Calculated properties

SnGeBi4Te8 in No. 12, 2D sheet, 2 layers by PBE0@PBE => IP 5.34 eV
bct C in I4/mmm, (101) surface, 10.8 Å film, hydrogen-capped by DFT (PBE) => IP 2.95 eV
LiBiSeTe in Pmn21, (100) surface, 4.5 Å film by DFT (PBEsol) => IP 4.88 eV
wurtzite tin carbide(10-10), 15.4 Å film, hydrogen-capped by DFT (PBEsol) => IP 4.41 eV
Mo3S5Se in No. 8, 2D sheet, 1 layer by DFT-LDA (remark: doubtful) => IP 6.24 eV
CuPt-ordered InAlP2 in R3m, (11-20) surface, 10.1 Å film by WC => IP 5.62 eV
vacancy-ordered double perovskite cesium hexabromoplatinate(110) in No. 225, 11.3 Å film by r2SCAN+D3(BJ)-ATM => IP 6.58 eV
3R-molybdenum diselenide in No. 160, 2D sheet, 5 layers by r2SCAN+rVV10 (remark: doubtful) => IP 5.20 eV
InGaAlAs3, (010)-oriented film, about 10 Å thick ({100} on the underlying tetragonal axes), with P for the outermost As by PBE+D3 => IP 5.10 eV
1T-HfSe2 in P-3m1, sheet, 1 layer by rev-vdW-DF2 => IP 5.72 eV
MgSnSTe(11-20) in No. 160, 6.1 Å film by DFT (PBE) => IP 4.79 eV
InGaSTe(100) in No. 31, 8.2 Å film by rSCAN => IP 5.64 eV
rock-salt SnTe in Fm-3m, (001) surface, 6.3 Å film by rSCAN => IP 3.90 eV
rocksalt magnesium telluride(001), 17.9 Å film by DFT (PBE) => IP 4.94 eV
Al5PAs3Sb(11-20) in No. 160, 6.0 Å film by DFT-LDA => IP 5.33 eV
tantalum pentoxide (Ta2O5) in No. 59, (100) surface, 3.8 Å film by DFT (PBEsol) => IP 6.77 eV
silicon (Si) in No. 12, (001) surface, 7.9 Å film, hydrogen-capped by TPSS => IP 5.07 eV
PtSeS, 2D sheet by DFT (PBE) => IP 5.92 eV
GeSc2SeTe3 in Imm2, (100) surface, 8.6 Å film by hybrid DFT (HSE06) => IP 4.83 eV
InGaS3(11-20) in No. 161, 12.9 Å film by hybrid DFT (HSE06) => IP 7.00 eV
Ga2TeS, sheet by DFT (PBE) (remark: doubtful) => IP 4.92 eV
3C-SiC in F-43m, (110) surface, 7.7 Å film, hydrogen-capped by hybrid DFT (HSE06) => IP 5.77 eV
gamma-triphosphorus pentanitride(100) in No. 44, 3.9 Å film by hybrid DFT (HSE06) => IP 5.22 eV
GeBi2Te4 in R3m, sheet, 1 layer by hybrid DFT (HSE06) (remark: doubtful) => IP 5.50 eV
silver tantalate (AgTaO3) in No. 167, (11-20) surface, 5.5 Å film by DFT (PBEsol) => IP 5.64 eV
Mg2AsI(11-20) in No. 160, 4.4 Å film by DFT (PBE) => IP 5.23 eV
baddeleyite titanium dioxide(001), 12.3 Å film by DFT (PBE) => IP 7.58 eV; vs observed: TiO2 (P42/mnm): ionisation energy = 7.36 eV (single crystal, (001) face, photoelectron spectroscopy)
Na2Be2O3 in P21/c, (001) surface, 7.4 Å film by DFT (PBEsol) => IP 4.67 eV
yttrium tantalate (YTaO4) in No. 13, (010) surface, 16.1 Å film by DFT-LDA => IP 7.90 eV
calcium cyanamide (CaCN2) in No. 166, (11-20) surface, 5.6 Å film by PBE0@PBE => IP 5.22 eV
AlGa7Te2Se2S4, 2D sheet by DFT (PBE) (remark: doubtful) => IP 5.44 eV
AlSc2N3(001) in No. 139, 6.5 Å film by r2SCAN+rVV10 => IP 3.11 eV